Relaxed structures from a DFT study of interstitial Fe in MoTe2 (P63/mmc)

They can include metastable forms and reference structures, such as a clean host or a free molecule. Learned potentials proposed many of the starting structures, and made any amorphous part.

A periodic cell (FeMo18Te36, charge +2), relaxed in r2SCAN+rVV10 with forces of up to 0.12 eV/Å left:
55
Lattice="10.6266 0 0 5.3133 9.2029 0 0 0 14.1809" pbc="T T T"
Te 10.636 4.196 1.609
Te 8.951 7.106 1.609
Te 12.341 7.119 1.599
Te 5.311 1.017 1.747
Te 3.538 4.093 1.73
Te 7.098 4.102 1.693
Te 1.747 1.003 1.771
Te 8.877 1.028 1.788
Te 5.329 7.181 1.79
Fe 0.001 0.002 3.511
Mo 3.536 2.053 3.522
Mo 7.067 2.085 3.522
Mo 10.617 2.393 3.521
Mo 5.328 5.075 3.52
Mo 8.861 5.114 3.522
Mo 12.375 5.15 3.524
Mo 7.388 7.998 3.516
Mo 13.871 8.016 3.521
Mo 10.648 8.117 3.521
Te 5.331 7.184 5.249
Te 1.74 1.002 5.263
Te 5.311 1.017 5.3
Te 8.877 1.026 5.25
Te 3.539 4.093 5.316
Te 7.097 4.102 5.349
Te 10.634 4.194 5.434
Te 8.946 7.109 5.433
Te 12.343 7.121 5.446
Te 3.539 2.044 8.83
Te 7.084 2.042 8.832
Te 10.622 2.044 8.837
Te 5.309 5.115 8.831
Te 8.85 5.111 8.847
Te 12.402 5.111 8.844
Te 7.081 8.181 8.836
Te 10.626 8.186 8.843
Te 14.167 8.182 8.833
Mo 1.773 1.026 10.629
Mo 5.315 1.033 10.627
Mo 8.858 1.024 10.629
Mo 3.551 4.088 10.628
Mo 7.079 4.089 10.628
Mo 10.63 4.091 10.629
Mo 5.314 7.163 10.626
Mo 8.858 7.164 10.628
Mo 12.405 7.165 10.627
Te 3.541 2.042 12.424
Te 7.084 2.04 12.422
Te 10.624 2.041 12.42
Te 5.311 5.116 12.42
Te 8.85 5.108 12.408
Te 12.404 5.109 12.409
Te 7.081 8.176 12.418
Te 10.628 8.186 12.412
Te 14.169 8.178 12.42

A periodic cell (FeMo18Te36, charge +2, atomic moments summing to 2 μB), relaxed in r2SCAN+rVV10:
55
Lattice="10.6266 0 0 5.3133 9.2029 0 0 0 14.1809" pbc="T T T"
Te 1.759 1.019 1.82
Te 5.315 1.028 1.786
Te 8.866 1.023 1.819
Te 3.544 4.094 1.785
Te 7.087 4.096 1.785
Te 10.628 4.092 1.792
Te 5.317 7.171 1.821
Te 8.854 7.165 1.792
Te 12.406 7.167 1.793
Mo 7.072 2.049 3.588
Mo 3.548 2.05 3.586
Mo 10.621 2.062 3.617
Mo 5.308 5.102 3.588
Mo 8.852 5.114 3.591
Mo 12.399 5.114 3.59
Mo 7.095 8.171 3.618
Mo 10.626 8.185 3.59
Mo 14.156 8.175 3.617
Te 1.782 1.034 5.386
Te 5.315 1.033 5.377
Te 8.85 1.035 5.389
Te 3.547 4.093 5.377
Te 7.085 4.095 5.377
Te 10.63 4.11 5.385
Te 5.316 7.152 5.389
Te 8.871 7.16 5.387
Te 12.393 7.16 5.385
Te 3.546 2.042 8.788
Te 7.069 2.044 8.787
Te 10.623 2.05 8.784
Te 5.309 5.093 8.789
Te 8.854 5.108 8.797
Te 12.393 5.11 8.797
Te 7.09 8.168 8.784
Te 10.624 8.17 8.798
Te 14.157 8.168 8.789
Mo 1.783 1.027 10.557
Mo 5.314 1.018 10.585
Mo 8.844 1.032 10.556
Mo 3.54 4.089 10.584
Mo 7.088 4.089 10.584
Mo 10.631 4.101 10.586
Mo 5.318 7.14 10.558
Mo 8.867 7.153 10.586
Mo 12.391 7.152 10.589
Te 3.533 2.036 12.382
Te 7.085 2.038 12.382
Te 10.623 2.032 12.353
Te 5.311 5.111 12.382
Te 8.853 5.107 12.39
Te 12.396 5.108 12.389
Te 7.073 8.18 12.355
Te 10.624 8.175 12.389
Te 14.18 8.184 12.355
Fe -0.001 0 14.178

A periodic cell (FeMo18Te36, charge +2, atomic moments summing to 3.8 μB), relaxed in r2SCAN+rVV10:
55
Lattice="10.6266 0 0 5.3133 9.2029 0 0 0 14.1809" pbc="T T T"
Te 3.54 4.093 1.75
Te 7.086 4.095 1.75
Te 1.756 1.019 1.794
Te 5.31 1.026 1.752
Te 8.867 1.038 1.787
Te 10.629 4.099 1.762
Te 5.33 7.167 1.79
Te 8.862 7.163 1.762
Te 12.402 7.165 1.76
Mo 7.067 2.048 3.547
Mo 3.547 2.051 3.546
Mo 5.305 5.098 3.547
Mo 10.621 2.067 3.579
Mo 8.85 5.113 3.554
Mo 12.404 5.114 3.554
Mo 7.1 8.17 3.58
Mo 10.628 8.188 3.555
Mo 14.159 8.178 3.568
Te 5.311 1.035 5.349
Te 3.547 4.089 5.349
Te 7.079 4.09 5.346
Te 1.78 1.032 5.358
Te 8.845 1.032 5.356
Te 10.63 4.112 5.359
Te 5.313 7.148 5.356
Te 8.873 7.157 5.361
Te 12.4 7.163 5.355
Te 3.539 2.04 8.819
Te 7.066 2.046 8.812
Te 10.627 2.054 8.819
Te 5.309 5.091 8.815
Te 8.86 5.113 8.829
Te 12.393 5.114 8.825
Te 7.094 8.171 8.818
Te 10.627 8.168 8.825
Te 14.159 8.171 8.816
Mo 1.78 1.025 10.607
Mo 5.311 1.015 10.62
Mo 8.839 1.034 10.594
Mo 3.536 4.089 10.621
Mo 7.089 4.089 10.621
Mo 10.634 4.105 10.627
Mo 5.318 7.136 10.595
Mo 8.872 7.155 10.627
Mo 12.393 7.152 10.628
Te 3.537 2.038 12.415
Te 7.078 2.04 12.413
Te 10.61 2.035 12.385
Te 5.31 5.104 12.413
Te 8.853 5.107 12.424
Te 12.399 5.11 12.424
Te 7.072 8.164 12.388
Te 10.629 8.177 12.422
Te 14.183 8.184 12.38
Fe 0 0 14.178

A periodic cell (FeMo18Te36, charge +4), relaxed in r2SCAN+rVV10:
55
Lattice="10.6266 0 0 5.3133 9.2029 0 0 0 14.1809" pbc="T T T"
Fe 3.557 2.067 0.613
Te 1.719 0.99 1.724
Te 7.104 4.104 1.738
Te 10.613 4.1 1.72
Te 8.857 7.145 1.721
Te 5.368 0.981 1.772
Te 8.864 1.033 1.762
Te 3.535 4.175 1.769
Te 5.329 7.16 1.759
Te 12.387 7.154 1.758
Mo 3.518 2.03 3.54
Mo 7.084 2.076 3.539
Mo 10.644 2.084 3.538
Mo 5.342 5.098 3.54
Mo 8.858 5.116 3.541
Mo 12.342 5.085 3.545
Mo 10.576 8.147 3.547
Mo 7.128 8.17 3.539
Mo 14.165 8.171 3.536
Te 1.778 1.026 5.346
Te 5.308 1.027 5.327
Te 8.863 1.029 5.334
Te 3.541 4.081 5.326
Te 5.328 7.161 5.338
Te 12.389 7.154 5.335
Te 7.096 4.098 5.361
Te 10.622 4.09 5.373
Te 8.854 7.152 5.378
Te 7.09 2.05 8.831
Te 10.616 2.047 8.834
Te 5.306 5.114 8.832
Te 12.399 5.122 8.829
Te 7.078 8.174 8.838
Te 10.627 8.17 8.831
Te 14.166 8.176 8.837
Te 3.538 2.043 8.855
Te 8.857 5.109 8.874
Mo 1.74 1.012 10.626
Mo 5.355 1.008 10.621
Mo 8.856 1.022 10.636
Mo 3.535 4.119 10.632
Mo 10.668 4.083 10.649
Mo 5.317 7.153 10.64
Mo 8.858 7.187 10.647
Mo 12.406 7.16 10.642
Mo 7.052 4.089 10.651
Te 3.544 2.036 12.349
Te 7.089 2.032 12.434
Te 10.617 2.029 12.431
Te 5.297 5.117 12.447
Te 8.856 5.113 12.415
Te 7.067 8.177 12.434
Te 10.64 8.176 12.443
Te 14.17 8.175 12.438
Te 12.406 5.119 12.451

A periodic cell (FeMo18Te36, atomic moments summing to 1.9 μB), relaxed in r2SCAN+rVV10:
55
Lattice="10.6266 0 0 5.3133 9.2029 0 0 0 14.1809" pbc="T T T"
Te 10.637 4.18 1.634
Te 8.944 7.121 1.631
Te 12.314 7.11 1.631
Te 5.318 1.029 1.739
Te 3.543 4.095 1.743
Te 7.122 4.112 1.744
Te 1.783 1.028 1.782
Te 8.841 1.028 1.777
Te 5.312 7.139 1.776
Mo 3.566 2.06 3.533
Mo 7.064 2.073 3.533
Mo 10.618 2.356 3.537
Mo 5.327 5.077 3.534
Mo 12.345 5.132 3.536
Mo 8.937 5.157 3.535
Mo 7.354 8.011 3.533
Mo 13.883 8.012 3.535
Mo 10.619 8.131 3.534
Fe 15.929 9.193 3.462
Te 1.772 1.022 5.266
Te 5.318 1.03 5.329
Te 8.852 1.024 5.27
Te 3.545 4.094 5.328
Te 7.12 4.11 5.324
Te 5.314 7.154 5.268
Te 10.637 4.18 5.439
Te 8.941 7.123 5.437
Te 12.314 7.113 5.44
Te 3.538 2.043 8.817
Te 7.085 2.044 8.82
Te 10.625 2.043 8.822
Te 5.312 5.112 8.818
Te 8.851 5.112 8.832
Te 12.402 5.111 8.83
Te 7.082 8.18 8.822
Te 10.626 8.186 8.833
Te 14.169 8.181 8.823
Mo 1.774 1.026 10.617
Mo 5.314 1.034 10.617
Mo 8.857 1.027 10.619
Mo 3.55 4.088 10.617
Mo 7.082 4.09 10.617
Mo 10.63 4.091 10.617
Mo 5.316 7.159 10.617
Mo 8.855 7.163 10.619
Mo 12.404 7.163 10.618
Te 3.539 2.044 12.416
Te 7.083 2.045 12.416
Te 10.626 2.043 12.414
Te 5.312 5.113 12.414
Te 8.852 5.11 12.405
Te 12.402 5.109 12.405
Te 7.081 8.18 12.414
Te 10.627 8.185 12.406
Te 14.17 8.18 12.414

A periodic cell (FeMo18Te36, charge -2), relaxed in r2SCAN+rVV10 with forces of up to 0.20 eV/Å left:
55
Lattice="10.6266 0 0 5.3133 9.2029 0 0 0 14.1809" pbc="T T T"
Te 1.792 1.046 1.733
Te 8.823 1.057 1.713
Te 10.637 4.183 1.684
Te 5.322 7.106 1.708
Te 8.936 7.128 1.687
Te 12.337 7.125 1.691
Te 5.323 1.016 1.775
Te 3.533 4.104 1.786
Te 7.134 4.117 1.792
Fe 15.926 9.183 3.127
Mo 3.557 2.049 3.551
Mo 7.071 2.06 3.56
Mo 10.614 2.305 3.554
Mo 5.322 5.087 3.56
Mo 12.34 5.135 3.57
Mo 8.942 5.161 3.574
Mo 7.305 8.031 3.564
Mo 13.936 8.039 3.584
Mo 10.62 8.132 3.566
Te 1.737 1 5.251
Te 8.884 1.01 5.264
Te 7.115 4.104 5.337
Te 5.314 7.18 5.266
Te 5.316 1.034 5.356
Te 3.547 4.086 5.351
Te 10.637 4.157 5.463
Te 8.925 7.134 5.466
Te 12.325 7.12 5.474
Te 3.538 2.043 8.804
Te 7.086 2.043 8.806
Te 10.625 2.042 8.814
Te 5.311 5.112 8.808
Te 8.852 5.113 8.819
Te 12.399 5.112 8.816
Te 7.082 8.178 8.811
Te 10.627 8.187 8.826
Te 14.169 8.178 8.816
Mo 1.779 1.022 10.611
Mo 5.317 1.039 10.612
Mo 8.852 1.027 10.614
Mo 3.545 4.089 10.609
Mo 7.084 4.089 10.609
Mo 10.631 4.096 10.611
Mo 5.32 7.161 10.615
Mo 8.855 7.165 10.613
Mo 12.405 7.159 10.614
Te 3.54 2.045 12.41
Te 7.081 2.048 12.415
Te 10.625 2.042 12.404
Te 5.311 5.108 12.406
Te 8.851 5.111 12.404
Te 12.399 5.108 12.407
Te 7.083 8.182 12.414
Te 10.626 8.185 12.406
Te 14.171 8.18 12.411

A periodic cell (FeMo18Te36, charge -1, atomic moments summing to 0.9 μB), relaxed in r2SCAN+rVV10 with forces of up to 0.22 eV/Å left:
55
Lattice="10.6266 0 0 5.3133 9.2029 0 0 0 14.1809" pbc="T T T"
Te 10.644 4.184 1.633
Te 8.951 7.125 1.631
Te 12.318 7.112 1.63
Te 5.319 1.03 1.74
Te 3.543 4.096 1.749
Te 1.764 1.018 1.78
Te 8.872 1.036 1.793
Te 7.128 4.115 1.755
Te 5.332 7.16 1.794
Fe 15.9 9.176 3.449
Mo 3.559 2.054 3.533
Mo 7.065 2.068 3.534
Mo 10.603 2.367 3.535
Mo 5.325 5.08 3.537
Mo 12.338 5.13 3.537
Mo 8.957 5.168 3.537
Mo 7.355 7.992 3.531
Mo 10.617 8.131 3.536
Mo 13.854 7.996 3.554
Te 1.745 1.006 5.255
Te 5.316 1.032 5.329
Te 8.873 1.023 5.252
Te 3.544 4.091 5.327
Te 7.124 4.112 5.318
Te 5.323 7.172 5.251
Te 10.641 4.178 5.442
Te 8.942 7.13 5.439
Te 12.305 7.107 5.456
Te 3.539 2.043 8.812
Te 7.085 2.044 8.815
Te 10.625 2.043 8.821
Te 5.312 5.112 8.815
Te 8.851 5.112 8.829
Te 12.403 5.111 8.829
Te 7.083 8.18 8.82
Te 10.626 8.187 8.832
Te 14.17 8.182 8.82
Mo 1.776 1.026 10.617
Mo 5.313 1.036 10.616
Mo 8.855 1.027 10.618
Mo 3.55 4.085 10.617
Mo 7.083 4.09 10.616
Mo 10.63 4.092 10.616
Mo 5.317 7.16 10.616
Mo 8.855 7.163 10.619
Mo 12.405 7.164 10.618
Te 3.539 2.043 12.418
Te 7.083 2.046 12.418
Te 10.626 2.044 12.414
Te 5.313 5.113 12.415
Te 8.852 5.11 12.407
Te 12.403 5.11 12.406
Te 7.082 8.181 12.414
Te 10.628 8.186 12.407
Te 14.171 8.181 12.415

A periodic cell (FeMo18Te36, charge -1, atomic moments summing to 2.9 μB), relaxed in r2SCAN+rVV10:
55
Lattice="10.6266 0 0 5.3133 9.2029 0 0 0 14.1809" pbc="T T T"
Te 10.645 4.171 1.609
Te 8.944 7.13 1.611
Te 12.299 7.103 1.63
Te 5.319 1.031 1.744
Te 3.54 4.098 1.748
Te 1.772 1.021 1.802
Te 8.842 1.017 1.793
Te 7.154 4.132 1.772
Te 5.303 7.144 1.789
Mo 3.567 2.061 3.533
Mo 7.067 2.063 3.533
Mo 10.59 2.383 3.536
Mo 5.315 5.084 3.533
Mo 12.318 5.121 3.533
Mo 9.021 5.199 3.534
Mo 7.363 7.972 3.531
Mo 13.865 7.998 3.533
Mo 10.6 8.123 3.533
Fe 5.315 9.198 3.494
Te 1.764 1.016 5.253
Te 5.319 1.032 5.323
Te 8.846 1.012 5.263
Te 3.541 4.096 5.321
Te 7.153 4.131 5.295
Te 5.304 7.15 5.263
Te 12.3 7.106 5.436
Te 10.645 4.173 5.46
Te 8.942 7.132 5.454
Te 3.54 2.043 8.813
Te 7.083 2.045 8.814
Te 10.625 2.042 8.82
Te 5.313 5.11 8.812
Te 8.851 5.111 8.831
Te 12.402 5.111 8.828
Te 7.082 8.18 8.82
Te 10.626 8.187 8.83
Te 14.168 8.181 8.823
Mo 1.774 1.026 10.617
Mo 5.315 1.034 10.616
Mo 8.854 1.03 10.618
Mo 3.551 4.088 10.616
Mo 7.079 4.089 10.616
Mo 10.631 4.089 10.616
Mo 5.317 7.155 10.616
Mo 8.856 7.165 10.619
Mo 12.401 7.162 10.618
Te 3.539 2.045 12.417
Te 7.081 2.046 12.419
Te 10.625 2.043 12.414
Te 5.312 5.111 12.418
Te 8.851 5.109 12.405
Te 12.402 5.109 12.405
Te 7.081 8.181 12.414
Te 10.627 8.187 12.408
Te 14.169 8.18 12.412

A periodic cell (FeMo18Te36, charge -1, atomic moments summing to 4.8 μB), relaxed in r2SCAN+rVV10:
55
Lattice="10.6266 0 0 5.3133 9.2029 0 0 0 14.1809" pbc="T T T"
Te 10.633 4.191 1.605
Te 8.946 7.112 1.605
Te 12.321 7.112 1.602
Te 7.131 4.117 1.745
Te 1.768 1.023 1.798
Te 5.319 0.998 1.77
Te 8.858 1.031 1.796
Te 3.522 4.109 1.765
Te 5.32 7.154 1.796
Mo 3.553 2.055 3.531
Mo 7.071 2.078 3.53
Mo 10.617 2.416 3.532
Mo 5.332 5.08 3.53
Mo 8.96 5.172 3.531
Mo 12.295 5.175 3.531
Mo 7.399 7.983 3.529
Mo 13.85 7.992 3.53
Mo 10.631 8.054 3.531
Fe 5.311 9.201 3.517
Te 1.765 1.02 5.259
Te 5.319 0.999 5.292
Te 8.86 1.028 5.259
Te 3.522 4.109 5.298
Te 7.13 4.116 5.316
Te 5.319 7.156 5.259
Te 10.633 4.192 5.457
Te 8.943 7.113 5.457
Te 12.321 7.113 5.459
Te 3.541 2.043 8.811
Te 7.082 2.043 8.815
Te 10.626 2.044 8.823
Te 5.311 5.11 8.815
Te 8.849 5.11 8.831
Te 12.402 5.111 8.83
Te 7.083 8.181 8.821
Te 10.626 8.186 8.832
Te 14.17 8.183 8.823
Mo 1.778 1.028 10.617
Mo 5.313 1.034 10.617
Mo 8.854 1.029 10.619
Mo 3.55 4.085 10.617
Mo 7.079 4.087 10.617
Mo 10.63 4.09 10.618
Mo 5.317 7.157 10.616
Mo 8.855 7.163 10.619
Mo 12.405 7.163 10.618
Te 3.54 2.044 12.421
Te 7.081 2.044 12.42
Te 10.626 2.044 12.415
Te 5.311 5.112 12.418
Te 8.849 5.109 12.407
Te 12.403 5.109 12.406
Te 7.082 8.181 12.413
Te 10.627 8.185 12.407
Te 14.171 8.181 12.413

A periodic cell (FeMo18Te36, charge +1, atomic moments summing to 2.8 μB), relaxed in r2SCAN+rVV10:
55
Lattice="10.6266 0 0 5.3133 9.2029 0 0 0 14.1809" pbc="T T T"
Te 10.634 4.19 1.625
Te 8.943 7.115 1.62
Te 12.327 7.117 1.611
Te 5.316 1.022 1.738
Te 3.541 4.095 1.733
Te 7.107 4.103 1.715
Te 1.773 1.025 1.767
Te 8.852 1.03 1.769
Te 5.317 7.148 1.77
Mo 3.556 2.056 3.525
Mo 7.066 2.076 3.524
Mo 10.624 2.365 3.524
Mo 5.328 5.074 3.524
Mo 8.892 5.135 3.525
Mo 12.363 5.145 3.527
Mo 7.362 8.016 3.523
Mo 13.887 8.016 3.524
Mo 10.636 8.127 3.525
Fe 5.311 9.2 3.522
Te 1.773 1.024 5.279
Te 5.317 1.022 5.314
Te 8.852 1.031 5.277
Te 3.542 4.094 5.32
Te 7.106 4.102 5.332
Te 5.318 7.149 5.276
Te 10.633 4.187 5.426
Te 8.941 7.115 5.428
Te 12.329 7.118 5.44
Te 3.539 2.043 8.825
Te 7.084 2.043 8.828
Te 10.625 2.043 8.829
Te 5.311 5.112 8.827
Te 8.85 5.111 8.839
Te 12.401 5.11 8.838
Te 7.082 8.181 8.83
Te 10.625 8.185 8.838
Te 14.169 8.181 8.83
Mo 1.774 1.027 10.623
Mo 5.314 1.032 10.623
Mo 8.858 1.027 10.624
Mo 3.549 4.088 10.623
Mo 7.082 4.09 10.623
Mo 10.63 4.09 10.623
Mo 5.316 7.16 10.622
Mo 8.855 7.164 10.624
Mo 12.404 7.163 10.624
Te 3.539 2.043 12.42
Te 7.083 2.044 12.419
Te 10.626 2.044 12.417
Te 5.311 5.113 12.418
Te 8.851 5.109 12.408
Te 12.401 5.109 12.409
Te 7.081 8.181 12.416
Te 10.626 8.185 12.41
Te 14.17 8.18 12.416

A periodic cell (FeMo18Te36, charge +2, atomic moments summing to 3.8 μB), relaxed in r2SCAN+rVV10 with forces of up to 0.32 eV/Å left:
55
Lattice="10.6266 0 0 5.3133 9.2029 0 0 0 14.1809" pbc="T T T"
Fe 3.543 2.058 0.551
Te 1.659 0.977 1.785
Te 5.418 0.981 1.794
Te 8.852 1.04 1.781
Te 7.095 4.112 1.766
Te 10.616 4.111 1.766
Te 3.545 4.223 1.795
Te 5.312 7.17 1.78
Te 8.852 7.168 1.766
Te 12.39 7.17 1.767
Mo 3.529 2.053 3.521
Mo 7.099 2.088 3.58
Mo 10.604 2.076 3.579
Mo 5.34 5.123 3.579
Mo 8.85 5.129 3.565
Mo 12.362 5.134 3.576
Mo 7.087 8.173 3.578
Mo 10.611 8.162 3.578
Mo 14.151 8.186 3.575
Te 1.784 1.048 5.345
Te 5.294 1.046 5.335
Te 3.537 4.087 5.335
Te 8.853 1.038 5.374
Te 7.098 4.117 5.384
Te 10.619 4.114 5.376
Te 5.311 7.173 5.371
Te 8.853 7.168 5.378
Te 12.391 7.171 5.38
Te 3.524 2.067 8.829
Te 7.075 2.07 8.786
Te 10.591 2.069 8.788
Te 5.304 5.142 8.787
Te 8.838 5.137 8.841
Te 12.366 5.144 8.788
Te 7.056 8.188 8.788
Te 10.61 8.188 8.788
Te 14.145 8.2 8.831
Mo 1.7 1.013 10.574
Mo 5.354 1.011 10.578
Mo 8.838 1.069 10.603
Mo 7.047 4.098 10.601
Mo 10.637 4.098 10.604
Mo 3.527 4.186 10.577
Mo 5.312 7.169 10.603
Mo 8.838 7.217 10.603
Mo 12.362 7.169 10.604
Te 3.521 2.066 12.231
Te 7.069 2.06 12.405
Te 10.606 2.057 12.404
Te 5.295 5.136 12.405
Te 8.837 5.133 12.379
Te 12.38 5.138 12.411
Te 7.058 8.2 12.405
Te 10.614 8.197 12.409
Te 14.148 8.199 12.387

A periodic cell (FeMo18Te36, charge +2, atomic moments summing to 3.8 μB), relaxed in r2SCAN+rVV10 with forces of up to 0.13 eV/Å left:
55
Lattice="10.6266 0 0 5.3133 9.2029 0 0 0 14.1809" pbc="T T T"
Fe 3.538 2.043 0.593
Te 1.619 0.941 1.772
Te 5.446 0.978 1.783
Te 8.85 1.029 1.786
Te 7.102 4.101 1.764
Te 10.62 4.098 1.763
Te 3.565 4.222 1.79
Te 5.314 7.15 1.781
Te 8.857 7.152 1.763
Te 12.397 7.158 1.763
Mo 3.529 2.03 3.492
Mo 7.101 2.085 3.585
Mo 10.607 2.068 3.581
Mo 5.359 5.108 3.583
Mo 8.856 5.112 3.563
Mo 12.363 5.118 3.566
Mo 7.091 8.152 3.577
Mo 10.617 8.152 3.565
Mo 14.157 8.169 3.573
Te 1.789 1.033 5.338
Te 5.293 1.033 5.329
Te 3.541 4.066 5.325
Te 8.854 1.021 5.377
Te 7.106 4.104 5.395
Te 10.624 4.101 5.383
Te 5.313 7.157 5.377
Te 8.862 7.154 5.378
Te 12.393 7.156 5.376
Te 3.541 2.043 8.849
Te 7.093 2.048 8.807
Te 10.614 2.046 8.809
Te 5.321 5.118 8.807
Te 12.389 5.12 8.806
Te 7.079 8.167 8.809
Te 10.63 8.166 8.808
Te 14.166 8.177 8.845
Te 8.857 5.114 8.856
Mo 1.717 0.992 10.602
Mo 5.373 0.99 10.603
Mo 8.856 1.042 10.623
Mo 7.064 4.08 10.624
Mo 10.656 4.079 10.625
Mo 3.544 4.158 10.602
Mo 5.33 7.149 10.623
Mo 12.384 7.149 10.625
Mo 8.859 7.191 10.626
Te 3.542 2.042 12.253
Te 7.089 2.039 12.42
Te 10.618 2.038 12.419
Te 5.311 5.118 12.421
Te 8.856 5.112 12.4
Te 12.397 5.119 12.429
Te 7.073 8.174 12.422
Te 10.634 8.173 12.428
Te 14.166 8.177 12.406

A periodic cell (FeMo38Te76, charge +2, atomic moments summing to 3.8 μB), relaxed in r2SCAN+rVV10:
115
Lattice="-12.3977 -9.2029 0 -14.1688 6.1353 0 -7.0844 0 -14.1809" pbc="T T T"
Te -17.721 -8.158 -12.377
Te -26.572 -5.104 -12.422
Te -23.032 -5.1 -12.42
Te -19.481 -5.109 -12.415
Te -15.927 -5.097 -12.42
Te -21.253 -2.052 -12.422
Te -17.705 -2.051 -12.422
Te -28.322 -2.039 -12.423
Te -24.794 -2.042 -12.427
Te -14.163 -2.034 -12.421
Te -10.625 -2.037 -12.422
Te -26.558 1.032 -12.424
Te -23.028 1.011 -12.426
Te -19.477 1.007 -12.424
Te -15.949 1.026 -12.422
Te -12.412 1.031 -12.422
Te -8.842 1.043 -12.377
Te -21.252 4.091 -12.39
Te -17.708 4.094 -12.422
Mo -19.479 -7.131 -10.583
Mo -15.914 -7.145 -10.622
Mo -28.342 -4.081 -10.622
Mo -24.798 -4.082 -10.625
Mo -21.251 -4.093 -10.619
Mo -17.707 -4.093 -10.618
Mo -14.158 -4.08 -10.626
Mo -26.557 -1.016 -10.627
Mo -23.024 -1.025 -10.628
Mo -19.479 -1.03 -10.627
Mo -15.938 -1.019 -10.625
Mo -12.389 -1.012 -10.622
Mo -8.865 -1.024 -10.604
Mo -21.251 2.024 -10.626
Mo -24.783 2.054 -10.625
Mo -17.72 2.051 -10.624
Mo -14.175 2.052 -10.626
Mo -10.645 2.057 -10.622
Mo -19.466 5.111 -10.606
Te -17.692 -8.171 -8.815
Te -23.032 -5.107 -8.824
Te -19.48 -5.09 -8.803
Te -15.925 -5.104 -8.824
Te -12.39 -5.106 -8.829
Te -28.325 -2.036 -8.824
Te -24.793 -2.041 -8.825
Te -21.255 -2.043 -8.826
Te -17.706 -2.043 -8.825
Te -14.165 -2.037 -8.827
Te -10.63 -2.044 -8.815
Te -23.021 1.018 -8.826
Te -19.484 1.013 -8.826
Te -15.945 1.026 -8.829
Te -12.406 1.032 -8.823
Te -8.868 1.031 -8.814
Te -21.25 4.079 -8.825
Te -17.704 4.089 -8.816
Te -14.17 4.097 -8.827
Te -19.481 -7.165 -5.353
Te -15.948 -7.157 -5.365
Te -12.402 -7.147 -5.356
Te -24.783 -4.099 -5.367
Te -21.246 -4.1 -5.357
Te -17.707 -4.094 -5.351
Te -14.168 -4.081 -5.354
Te -10.631 -4.086 -5.354
Te -23.022 -1.024 -5.365
Te -19.487 -1.031 -5.353
Te -15.945 -1.025 -5.355
Te -12.397 -1.026 -5.354
Te -8.858 -1.027 -5.355
Te -5.327 -1.033 -5.357
Te -21.263 2.038 -5.351
Te -17.727 2.036 -5.356
Te -14.172 2.022 -5.378
Te -10.62 2.039 -5.356
Te -15.96 5.103 -5.365
Mo -14.186 -8.179 -3.574
Mo -23.007 -5.125 -3.558
Mo -19.476 -5.12 -3.555
Mo -15.932 -5.119 -3.556
Mo -12.401 -5.092 -3.554
Mo -8.869 -5.122 -3.555
Mo -21.263 -2.056 -3.558
Mo -7.094 -2.052 -3.553
Mo -24.787 -2.044 -3.576
Mo -17.714 -2.049 -3.555
Mo -14.173 -2.038 -3.553
Mo -10.627 -2.043 -3.552
Mo -19.494 1.012 -3.554
Mo -15.945 1.025 -3.562
Mo -12.401 1.025 -3.562
Mo -8.854 1.014 -3.555
Mo -5.31 1.013 -3.558
Mo -17.737 4.076 -3.558
Mo -14.172 4.063 -3.597
Te -15.944 -7.162 -1.758
Te -12.4 -7.159 -1.791
Te -24.81 -4.111 -1.804
Te -21.24 -4.099 -1.758
Te -17.703 -4.095 -1.758
Te -14.175 -4.075 -1.755
Te -10.624 -4.079 -1.754
Te -7.094 -4.1 -1.756
Te -23.027 -1.031 -1.758
Te -19.489 -1.034 -1.759
Te -15.947 -1.017 -1.758
Te -12.399 -1.016 -1.758
Te -8.857 -1.026 -1.753
Te -5.329 -1.029 -1.756
Te -17.725 2.029 -1.76
Te -14.171 2.041 -1.766
Te -10.62 2.031 -1.761
Te -7.08 2.036 -1.758
Te -15.931 5.09 -1.803
Fe 0 0 0
